Calculated properties

formula	space group	case	functional	remark	result	experiment
(11-20)-oriented CSi3 surface	No. 156	6.7 Å film	PET-OMAD-S (machine-learned potential)	-	surface energy 0.85 J/m2	-
CdPb3O4 (cadmium lead oxide)	No. 99	2D sheet, 1 layer	rev-vdW-DF2	-	ionization potential 4.21 eV	-
ScInN2 (scandium indium nitride)	No. 12	-	DFT-PBE	-	lowest optical phonon at the zone centre (negative if imaginary) 120.5 cm⁻¹	-
TaW2S6 (tantalum tungsten sulfide)	-	2D sheet	PET-MAD-S 1.6 (machine-learned potential)	-	formation energy -1.03 eV/atom	-
(100)-oriented VW3Ge2Si6 surface	No. 12	11.8 Å film	DFT-PBE	-	work function 4.52 eV	-
Al2Cu	P-3m1	Pd substituting for Cu, 1 in 9	DFT-PBEsol	doubtful	density of states within about 0.4 eV of the Fermi level 0.250 states/eV per atom	-
(11-20)-oriented Ga3P2As surface	No. 156	3.9 Å film	DFT-PBEsol	-	surface energy 0.64 J/m2	-
4H-SnS2	P63mc	sheet, 2 layers	HSE06@PBE	-	theoretical band gap 2.23 eV	bulk SnS2 (4-layer polytype, P63mc): band gap 2.22 eV (optical absorption)
Li4AgF5 (lithium silver fluoride)	No. 12	neutral v_Li (5-fold site), 30-atom cell	DFT-PBEsol	-	theoretical widest gap near the Fermi level 2.899 eV; theoretical gap between filled and empty levels 0.028 eV	-
TiPdSi2	Pmc21	(010) surface, 4.8 Å film	WC	doubtful: it includes the strain energy of another functional's geometry	surface energy 1.53 J/m2	-
Ag-Al compound AgAl3	No. 187	(11-20) slab, 4.3 Å film	DFT (LDA)	-	work function 4.32 eV	-
W2MoSi6 (tungsten molybdenum silicide)	No. 69	(001) slab, 6.8 Å film	SevenNet-0 (machine-learned potential)	-	surface energy 1.37 J/m2	-
HfZr3Si4C8	No. 8	-	DFT-PBEsol	-	formation energy -0.04 eV/atom	-
triniobium octachloride (Nb3Cl8)	No. 164	neutral v_Cl (site 4 of 4), 44-atom cell	PBE+D3(BJ)	doubtful	density of states within about 0.4 eV of the Fermi level 0.301 states/eV per atom	-
W2MoS3Se3	No. 8	2D sheet, 1 layer	PBE+D3(BJ)	-	formation energy -0.69 eV/atom	-
TiPtSi2 (titanium platinum silicide)	No. 31	-	DFT-PBE	-	lattice constant a 4.047 Å; lattice constant b 5.655 Å; lattice constant c 5.110 Å; density 8.495 g/cm³; mean distance to the nearest neighbour 2.564 Å; shortest distance between two atoms 2.540 Å	-
(10-10)-oriented NiAs-type magnesium telluride surface	No. 194	18.1 Å film	DFT-HSE06	-	ionization potential 6.10 eV	-
MgZnO2 (magnesium zinc oxide)	No. 47	-	DFT-PBEsol	-	lattice constant a 3.005 Å; lattice constant b 4.240 Å; lattice constant c 8.994 Å; density 5.290 g/cm³; mean distance to the nearest neighbour 2.107 Å; mean distance from Mg to its 6 nearest neighbours 2.110 Å	-
(100)-oriented rutile-type chromium(IV) oxide surface	-	4.4 Å film	vdW-DF-cx	-	density of states within about 0.2 eV of the Fermi level 0.356 states/eV per atom; spin polarisation near the Fermi level 100 %; largest spin moment on one atom 2.039 μB	-
(001)-oriented rock-salt titanium(III) nitride surface	-	18.9 Å film	DFT-PBE	-	work function 2.73 eV	TiN (Fm-3m): work function 4.6 eV
FeCoNi	I4mm	-	DFT-PBE	-	density of states within about 0.2 eV of the Fermi level 1.087 states/eV per atom; mean Fermi velocity 2.658 10⁵ m/s; spin polarisation near the Fermi level -71.36 %; largest spin moment on one atom 2.689 μB; shear modulus (Hill average) 60.88 GPa; Young's modulus (Hill average) 164.5 GPa	FeCoNi (alloy, Fm-3m): shear modulus 65 GPa (isotropic average from single-crystal sound velocities), Young's modulus 174 GPa (isotropic average from single-crystal sound velocities)
Hf3Zr2TiN6 (hafnium zirconium titanium nitride)	No. 12	(100) slab, 14.2 Å film	DFT-PBEsol	-	density of states within about 0.2 eV of the Fermi level 0.448 states/eV per atom	-
InCu3O2	R-3m	Mn substituting for In, 1 in 4	PW91	doubtful	density of states within about 0.4 eV of the Fermi level 0.187 states/eV per atom; spin polarisation near the Fermi level -54.55 %	-
CsK3Cl4 (cesium potassium chloride)	No. 229	-	DFT (LDA)	-	transverse speed of sound in a polycrystal 2.227 km/s; elastic Debye temperature 248.1 K	-